Formula, Symmetry, lab value, Theory, Result
TlInS2, "R-3m, #166", "TlInS2 (monoclinic layered, C2/c): smallest direct gap 2.28 eV (300 K, optical measurements)", HSE, theoretical direct band gap 1.75 eV
Pb2(BO3)I, "P321, #150", -, HSE, theoretical direct band gap 4.05 eV
ZnSc2S4, "Fd-3m, #227", "optical gap 2.1 eV (at 300 K, by optical measurement)", HSE, theoretical direct band gap 1.57 eV
GaSi2P, "Pmm2, #25", -, HSE, theoretical direct band gap 1.46 eV
Sr2Y2As3Cl, R-3m, -, HSE, theoretical direct band gap 1.50 eV
RbAu(SO4)2, "P-1, #2", -, HSE, theoretical direct band gap 3.81 eV; calculated density 4.13 g/cc
CsRbPd2F6, P63/mmc, -, r2SCAN+rVV10, theoretical direct band gap 2.24 eV
ZrPtC, F-43m, -, HSE, theoretical direct band gap 0.29 eV